Simulation summary

Task: estimate the MS-B86bl result for trimanganese silicide (Mn₃Si) (Pm3̄n).
Answer: computed band gap E_g 0.0 eV
In the lab, Mn3Si (Fm-3m) shows a band gap of 0 eV (metallic, no gap).

Q: What does DFT-HSE06 give for BaMnAs₂O₈ (C2/m)?
A: The lattice parameter along the a axis is 8.184 Å, the b is 5.337 Å, the c is 7.788 Å, the crystallographic density D_x is 4.602 g/cm3, the average nearest-neighbour interatomic distance is 1.789 Å and the ∠(a, c) of the conventional cell is 94.23 deg.

Task: estimate the DFT-PBEsol result for zinc diphosphide (ZnP₂) (Pna2₁) (at 10 GPa).
Answer: V/N 17 Å^3/atom
In the lab, ZnP2 (P41212) at ambient pressure shows a volume of 19.99 Å³/atom (diffraction).

Q: What does r2SCAN+D3(BJ) give for CH₇In₃O (P1̄)?
A: The V/N is 16 Å^3/atom.